{"formula": "MnCoPtNi", "sg": "Pmm2", "case": "(110) surface, 8.5 Å film", "xc": "SevenNet-0 (machine-learned potential)", "γ_surf [J/m2]": 1.20}
{"formula": "zinc-blende HgSe", "sg": "F-43m", "case": "(110) surface, 11.1 Å film", "xc": "PBE+D3(BJ)", "ionization potential (IP) [eV]": 5.33, "measured": "HgSe (F-43m): ionisation energy 5.8 eV (photoelectric threshold)"}
{"formula": "B1 ZrN", "xc": "rVV10", "average DOS within approximately ±0.2 eV of the Fermi level [states/eV per atom]": 0.328, "average electron speed at the Fermi level [10⁵ m/s]": 10.28}
{"formula": "Lu3AlO6", "sg": "No. 8", "xc": "GGA-PBEsol", "conduction-band effective mass [m_e]": 0.40}
{"formula": "In4NP2As", "sg": "R3m", "case": "(11-20) surface, 6.1 Å film", "xc": "GGA-PBEsol", "average nearest-neighbour interatomic distance [Å]": 2.384, "distance between the top and bottom atomic planes of the slab [Å]": 4.954, "minimum atomic pair distance r_min [Å]": 2.072}
{"formula": "ordered InTe0.5S0.5", "sg": "No. 31", "xc": "HSEsol", "theoretical lowest direct bandgap [eV]": 1.815}
{"formula": "TaTiC2", "sg": "P4/mmm", "case": "(110) surface, 11.0 Å film", "xc": "GGA-PBE", "γ_surf [J/m2]": 1.56}
{"formula": "LuNi2B2C", "sg": "I4/mmm", "case": "(100) surface, 5.1 Å film", "xc": "r²SCAN", "work function [eV]": 4.31}
{"formula": "ordered W0.5Mo0.5Al5", "sg": "No. 149", "case": "V_Al^{0} (site 5 of 5), 36 atoms per supercell, pure elements as reference", "xc": "PET-MAD-S 1.6 (machine-learned potential)", "formation energy [eV]": 1.78}
{"formula": "TiO2", "sg": "Pnma", "case": "(001) surface, 9.1 Å film", "xc": "PBE+rVV10L", "ionization potential (IP) [eV]": 6.59, "measured": "TiO2 (P42/mnm): ionisation energy 7.57 eV (single crystal, (001) face, UPS work function plus XPS valence-band edge)"}
{"formula": "Al4AsPBi2", "sg": "No. 6", "xc": "GGA-PBE", "volume [Å^3/atom]": 27.3}
{"formula": "Pd3Au2CuSn6", "sg": "No. 164", "xc": "GGA-PBE", "ΔHf [eV atom⁻¹]": -0.33}